Computed values

tetragonal In3Sb2As [I-4m2, tetragonal] by r²SCAN => crystal density 5.573 g/cm^3, mean nearest-neighbour (NN) spacing 2.756 Å, a-axis length 4.538 Å, lattice constant c 19.18 Å, ⟨d⟩ from the Sb site to its 4 NNs 2.817 Å
cubic Zr4Ni5Ag3Sn4 [P-43m, cubic], in the unit cell of Zr4Ag3Pd5Sn4 by PBEsol+SOC => density of states within about 0.4 eV of the Fermi energy 0.440 states/eV per atom
tetragonal Ti2NbMn3 [P4/mmm, tetragonal] by PET-OMat-S (machine-learned potential) => isotropic shear modulus μ (Hill approximation) 64.46 GPa, Young's modulus E in the Hill approximation 171.8 GPa, elastic stiffness constant C11 309.4 GPa, elastic stiffness constant C12 104.0 GPa, elastic stiffness constant C13 102.5 GPa, elastic stiffness constant C33 304.1 GPa
monoclinic Pb3SeSTe [C2/c, monoclinic] by PBEsol (remark: doubtful: the gap is so narrow that the bands may be crossed or inverted) => computed bandgap 0.1 eV
orthorhombic PdCN2 [Cmcm, orthorhombic], in the unit cell of NiCN2 by HSEsol (remark: doubtful: a missing or small moment may come from starting with too little spin, or none) => computed bandgap 0.0 eV
tetragonal Zr8Nb [I4/mmm, tetragonal] by PBEsol => formation energy 0.1 eV atom⁻¹
trigonal CdB2C8N8 [P-3m1, trigonal] by LDA (remark: doubtful) => directional harmonic mean hole mass ⟨1/mh*⟩⁻¹ 8.146 m_0
monoclinic MgSiSe3 [C2/c, monoclinic] by r2SCAN+rVV10 (remark: doubtful: it includes the strain energy of another functional's geometry) => formation energy -0.8 eV atom⁻¹
hexagonal TaWIr6 [P-6m2, hexagonal], (0001) plane strained biaxially by +1% by r²SCAN => density of states within about 0.2 eV of the Fermi energy 0.438 states/eV per atom, total energy per atom referenced to zero strain 6.272 meV/atom, mean in-plane stress (negative in compression) 6.989 GPa
Mo3MnIr4 [Cmmm] by optPBE-vdW (remark: doubtful: it includes the strain energy of another functional's geometry) => formation energy -0.3 eV atom⁻¹
CdIn2HfO6 [P-6m2] by HSE06 => computed bandgap 0.0 eV
orthorhombic YScInN3 [Imm2, orthorhombic] by r2SCAN+rVV10 => computed direct gap Eg,dir 1.948 eV
cubic Rb2MgHgF6 [Fm-3m, cubic] by HSE06 => computed bandgap 5.1 eV
orthorhombic Cs3AgGe4 [Pmmn, orthorhombic] by r²SCAN => volume per atom 37 Å^3/atom
orthorhombic Ag2ZnGeSe3Te [Amm2, orthorhombic] by PBEsol => formation energy -0.2 eV atom⁻¹
trigonal KRhAu3C6N6 [P312, trigonal] by LDA => computed bandgap 0.0 eV
orthorhombic Cu3SbSe4 [Pmm2, orthorhombic] by r²SCAN => density of states within about 0.4 eV of the Fermi energy 0.519 states/eV per atom, E − E(I-42m ordering) 64.80 meV/atom
rhombohedral CrNi3Te4 [R3m, rhombohedral], moments aligned in the same direction by HISS => largest atomic spin magnetic moment 3.353 μB
NbRhCo4 [F-43m], spins tetrahedral by PBEsol (remark: doubtful) => ΔE with respect to the parallel-spin start 73.12 meV per Co atom
orthorhombic SnSi2O6 [C222, orthorhombic], biaxially strained by +2.4% in the (001) plane, cell otherwise fixed by HSE06@PBE => computed bandgap 5.0 eV
monoclinic HgCd5Se3Te3 [Pm, monoclinic] by SevenNet-0 (machine-learned potential) (remark: without LO-TO splitting) => maximum zone-center phonon frequency (no LO-TO splitting) 165 cm^-1
Cd2Hg2Se3S [Pm] by MVS => computed direct gap Eg,dir 1.158 eV
hexagonal LaGd3Cd12 [P-6m2, hexagonal] by r²SCAN => magnetic moment per atom 1.4 Bohr magnetons per atom
K3SeO4F [I4/mcm], +2.25% shear strain between [100] and [001] by LAK => computed bandgap 4.9 eV
Mg3Hg3Se5Te [C2/m] by MACE-MPA-0 (machine-learned potential) (remark: without LO-TO splitting) => maximum zone-center phonon frequency (no LO-TO splitting) 207 cm^-1
trigonal Nb4Ga2BC [P312, trigonal] by MS0 (remark: doubtful: it includes the strain energy of another functional's geometry) => E − E(P-31m ordering) 0.139 meV/atom
TaO2 [I41/a], +4.5% shear strain between [110] and [001] by PBEsol => lowest zone-center optical phonon frequency (negative if imaginary) 46.07 cm^-1
rhombohedral cesium hexafluoroosmate(V) [R-3m, rhombohedral] by PBEsol => volume per atom 18 Å^3/atom
tetragonal indium bismuthide [P4/nmm, tetragonal], -2% [110] uniaxial strain by MACE-MPA-0 (machine-learned potential) (remark: doubtful: it relaxed to a cell whose proportions differ from the given one's by over 8%) => total energy per atom referenced to zero strain 1.010 meV/atom, longitudinal stress in uniaxial tension (+) or compression (−) -0.510 GPa
triclinic PdS2Cl6 [P-1, triclinic] by N12 (remark: doubtful: it includes the strain energy of another functional's geometry) => formation energy -0.2 eV atom⁻¹
HfTi5Sn4 [P4/m] by PBEsol => formation energy -0.3 eV atom⁻¹
wurtzite cadmium oxide, -2% [11-20] uniaxial strain by AM05 (remark: without LO-TO splitting) => maximum zone-center phonon frequency (no LO-TO splitting) 441 cm^-1; vs observed: unstrained CdO (rocksalt, Fm-3m): highest zone-centre phonon = 262 cm⁻¹ (infrared measurements)